Computed values

When ScIrSe3 in Pnma is calculated with DFT-r2SCAN, the calculated electronic band gap is 0.53 eV.
When the Fe₂NiBe₂Ga(0 0 1) surface in P4/mmm, no. 123 is calculated with DFT-r2SCAN, the surface energy is 1.82 J/m^2.
We ran HSE06, of the electrons alone, at long wavelengths on KN₃H in P1, no. 1 and found that its n_max − n_min is 0.292 and its refractive index is 1.454.
We ran DFT-HSE06 on CaCl2-type PtO₂ and found that its HSE06 Raman shift of the most intense line is 207 cm-1, its HSE06-calculated scattering efficiency S of the strongest Raman band above 50 cm⁻¹ is 1674.8 10⁻⁹ per cm and steradian, its HSE06 Raman efficiency summed over all non-longitudinal modes above 50 cm⁻¹ is 2448.9 10⁻⁹ per cm and steradian, its fraction of the total integrated Raman intensity in the strongest peak (HSE06) is 68 % and its highest Γ-point phonon frequency without LO–TO splitting (HSE06) is 781 cm-1. When PtO2 (α, P-3m1) is measured, the highest zone-centre phonon is 560 cm⁻¹ (Eg, highest of Raman-active modes only, Raman scattering).
We ran DFT-PBEsol on ScC in Pmmn, no. 59 and found that its V/N is 12.2 Å³/atom.
When ZrNbO₃N in P2₁/c, no. 14 is calculated with DFT-HSE06, the net magnetic moment μ is 0.00 μB per atom.
When the Cs₂Nb(O₂)F₅(1 1 0) surface in Fmm2, no. 42 is calculated with r2SCAN+rVV10, the surface energy is 0.17 J/m^2.
We ran r2SCAN+rVV10 on Zr₃BeAlC₄ in R3m, no. 160 and found that its formation enthalpy is -0.78 eV per atom.
When Ba₃Sc₂IrO₉ in P-3m1, no. 164 is calculated with DFT-r2SCAN (remark: without LO-TO splitting), the maximum zone-center phonon frequency (no LO-TO splitting) is 771 cm-1.
We ran DFT-r2SCAN on the MgPd₂Ag(1 0 0) surface in I4/mmm, no. 139 and found that its surface energy is 1.31 J/m^2.
When GeSiAs in R-3m, no. 166 is calculated with DFT-HSE06, the calculated electronic band gap is 0.42 eV.
When La2CuScO6 in P21/c is calculated with r2SCAN+U, the bulk modulus K is 160 GPa.
When Ag₂AuTaTe₄ in P-42m, no. 111 is calculated with r2SCAN+rVV10, the density is 7.33 g/cm³, the formation energy with respect to competing phases is 9 meV per atom and the atomization energy per atom is 3.77 eV per atom.
When Gd₃PS₃ in Pm-3m, no. 221 is calculated with DFT-r2SCAN, the maximum local magnetic moment is 6.99 μ_B, the net magnetization is 0.00 T and the lowest energy among non-FM spin configurations, referenced to FM is -2 meV per magnetic atom.
We ran DFT-r2SCAN on Ba₄TiTa₃O₁₂ in P4/mmm, no. 123 and found that its density is 8.17 g/cm³, its formation energy with respect to competing phases is 22 meV per atom, its atomization energy per atom is 6.77 eV per atom and its density of states at the Fermi level is 0.23 per eV per atom.
When Ca₂Tm₆CP₆ in Fm-3m, no. 225 is calculated with a learned potential, quasi-harmonic to first order, on a structure that the potential relaxed and DFT didn't, the α_c (300 K, MLIP) is 8.8 ppm/K.
When ordered TaNb₂Ga₀.₅Al₁.₅ in P2₁, no. 4 is calculated with r2SCAN+rVV10, the density is 8.82 g/cm³, the formation energy with respect to competing phases is 60 meV per atom, the atomization energy per atom is 6.09 eV per atom and the density of states at the Fermi level is 0.50 per eV per atom.
We ran r2SCAN+rVV10 on CaBi₂Te₄ in R-3m, no. 166 and found that its frequency of the lowest-lying optical mode is 27 cm-1 and its frequency of the highest optical mode at the Γ point (LO–TO splitting included) is 221 cm-1.
We ran DFT-r2SCAN on MnInAlS₄ in I-4, no. 82 (remark: without LO-TO splitting) and found that its maximum zone-center phonon frequency (no LO-TO splitting) is 430 cm-1.
We ran r2SCAN+rVV10 on SnS in P2₁3, no. 198 and found that its density is 4.81 g/cm³, its formation energy with respect to competing phases is 45 meV per atom and its atomization energy per atom is 3.75 eV per atom. Experiment gives SnS (Pnma) a density of 5.08 g/cm³ (288 to 298 K) and a cohesive energy of 682 kJ/mol (heats of formation).
We ran DFT-r2SCAN on Tl2AgBrCl2 in Cmmm and found that its density is 6.36 g/cm³ and its formation energy with respect to competing phases is 27 meV per atom.
We ran Boltzmann equation in PET-OMat, on a structure that the potential relaxed and DFT didn't on Mg₄VO₅ in I4/mmm, no. 139 (temperature: 300) and found that its fractional contribution of the wave-like channel to κ_ph at room temperature from the BTE using a machine-learning potential (MLP) is 2.72 %, its four-phonon scattering rate normalized to the total rate for heat-carrying phonons at room temperature (BTE with MLP force constants) is 9.7 %, its mean free path above which phonons carry half of the heat at room temperature (Boltzmann transport, machine-learned potential) is 28.4 nm, its a-axis lattice thermal conductivity at room temperature (BTE, machine-learned potential) is 24.15 W/(m K), its MLIP-based phonon thermal conductivity in the b direction at room temperature from Boltzmann transport theory is 24.15 W/(m K) and its phonon thermal conductivity along the c axis at room temperature from the BTE with an ML potential is 19.22 W/(m K).
When Nd₃Th in R-3m, no. 166 is calculated with r2SCAN+rVV10 (remark: 4f moments left out), the net magnetic moment μ is 0.00 μB per atom.
When Tl3LaS3 in R-3 is calculated with DFT-HSE06, the calculated direct band gap is 2.24 eV.
We ran r2SCAN+U on WSi₂O₆ in I-42m, no. 121 and found that its density is 2.78 g/cm³ and its formation energy with respect to competing phases is 241 meV per atom.
When CaCu₂O₃ in Pmmn, no. 59 is calculated with r2SCAN+U+rVV10, the maximum local magnetic moment is 0.60 μ_B, the net magnetization is 0.00 T and the lowest energy among non-FM spin configurations, referenced to FM is -124 meV per magnetic atom. Experiment gives it an ordered moment of 0.2 μB (orthorhombic pseudo-ladder, single crystal, for Cu, neutron diffraction).
We ran DFT-r2SCAN on Y₂BiTe in R-3m, no. 166 and found that its shear modulus is 35 GPa and its Young's modulus E is 88 GPa.
We ran DFT-HSE06 on ZnBeTe₂ in I-42d, no. 122 and found that its V/N is 25.4 Å³/atom.
When Ba₄PbBi₃O₁₂ in R-3, no. 148 is calculated with r2SCAN+rVV10, the formation enthalpy is -2.05 eV per atom.
We ran r2SCAN, for one domain at 0 K on chalcopyrite MgSiN₂ and found that its magnitude of the longitudinal piezoelectric coefficient d_33 along c is 0.0 pC/N.
When MgNiSi in Pnma, no. 62 is calculated with DFT-r2SCAN, the bulk modulus K is 118 GPa.
When PdIn in P6/mmm, no. 191 is calculated with G₀W₀@r2SCAN, the inelastic lifetime τ of 2 eV electrons in the G0W0 approximation is 9.3 fs, the electron λ_inel (2 eV, G₀W₀) is 7.9 nm, the electron λ_inel (5 eV, G₀W₀) is 2.4 nm, the inelastic lifetime τ of 2 eV holes in the G0W0 approximation is 11.7 fs and the hole IMFP at 2 eV (G0W0) is 3.0 nm.